Calculated properties

Task: estimate the r2SCAN+D4 result for uraninite (uranium dioxide).
Answer: rigidity modulus μ of the isotropic aggregate 88.3 GPa, isotropic Young's modulus 231 GPa, polycrystalline Poisson's ratio ν 0.310, elastic stiffness c11 375 GPa, elastic stiffness c12 116 GPa and elastic stiffness c13 116 GPa
As measured, it has a shear modulus of 83 GPa (293 K), a Young's modulus of 183 GPa (ceramic, 297 K, sintered), a Poisson's ratio of 0.302 (cubic), a C11 of 396 GPa (cubic, single crystal, 298 K) and a C12 of 121 GPa (fluorite, single crystal).

Q: What does revPBE+D3 give for delafossite PdCrO2?
A: The m_spin(Cr) is 2.19 Bohr magnetons.
In the lab, it shows an ordered moment of 2.2 μB (for Cr, at 2 K, by neutron diffraction, on a single crystal).

Q: What does AM05 give for KV4O10 (potassium vanadium oxide) (Cmcm, No. 63)?
A: The a-axis lattice constant is 3.651 angstrom, the cell parameter along the b axis is 11.319 angstrom and the lattice parameter c is 19.445 angstrom.
In the lab, KV4O10 (Cmcm) shows a = 3.678, b = 11.612, c = 18.633 Å (diffraction, on the paper's own axes).

Q: What does HSE06 give for Ca3Cr2Si3O12 (Ia-3d)?
A: The calculated energy gap is 5.39 eV.

Task: estimate the r2SCAN result for cotunnite-type SnCl2 (Pnma).
Answer: calculated minimum direct band gap 3.56 eV
When it is measured, the band gap is 3.9 eV (300 K, diffuse reflectance).

Q: What does MS2 give for karelianite (vanadium sesquioxide)?
A: The heat of formation is -2.58 eV atom⁻¹.
When it is measured, the formation enthalpy is -1213 kJ/mol (298 K).

Q: What does revPBE+D3 give for CsCu2I3 (Cmcm)?
A: The heat of formation is -0.50 eV atom⁻¹.

Task: estimate the r2SCAN+rVV10 result for defect chalcopyrite zinc gallium selenide.
Answer: cell volume per atom 23.7 Å3/atom

Task: estimate the rev-vdW-DF2 result for Ruddlesden–Popper Sr3Ti2O7 (I4/mmm, No. 139).
Answer: a-axis lattice constant 3.906 angstrom and lattice parameter c 20.360 angstrom
When it is measured, a = 3.9, c = 20.4 Å (Ruddlesden-Popper).

Q: What does B3LYP give for TaNi3 intermetallic (P21/m, No. 11)?
A: The a-axis lattice constant is 4.558 angstrom, the cell parameter along the b axis is 5.108 angstrom, the lattice parameter c is 8.685 angstrom and the β is 100.92 deg.
In the lab, TaNi3 (P21/m) shows a = 4.532, b = 5.125, c = 8.632 Å (quoted cell, on the paper's own axes).

Q: What does G0W0@r2SCAN+U with spin-orbit coupling give for calcite-type vanadium borate (cell and ions relaxed in r2SCAN+U)?
A: The calculated energy gap is 2.41 eV.

Task: estimate the r2SCAN result for diopside (calcium magnesium metasilicate) (C2/c, No. 15) (remark: of the electrons alone, at long wavelengths).
Answer: refraction index 1.68 and birefringence 0.0371
In experiments on it, the refractive index is 1.685 (diopside, single crystal, at 589 nm, mean of the principal indices) and the size of the birefringence is 0.03 (diopside, at 589 nm).

Q: What does BEEF-vdW give for CuH (P63mc)?
A: The a-axis lattice constant is 2.887 angstrom and the lattice parameter c is 4.644 angstrom.
When CuH (P63mc) is measured, a = 2.89, c = 4.61 Å (wurtzite, X-ray and neutron diffraction).

Task: estimate the HSE06 result for zinc-blende ZnSe (F-43m).
Answer: bulk modulus B_0 62 GPa
Experiment gives it a bulk modulus of 62.4 GPa.

Task: estimate the r2SCAN+D3 result for iron pyroborate (Fe2B2O5) (P-1, No. 2) (remark: D3 may have made this false).
Answer: a-axis lattice constant 3.222 angstrom, cell parameter along the b axis 6.122 angstrom, lattice parameter c 9.291 angstrom, interaxial angle alpha 104.14 deg, β 90.08 deg and γ 91.72 deg
As measured, it has a = 3.231, b = 6.157, c = 9.355 Å (single crystal, single-crystal diffraction, on the paper's own axes).

Task: estimate the r2SCAN+D3 result for zinc telluride (ZnTe).
Answer: heat of formation -0.53 eV atom⁻¹
In the lab, ZnTe (F-43m) shows a formation enthalpy of -119.3 kJ/mol (298 K).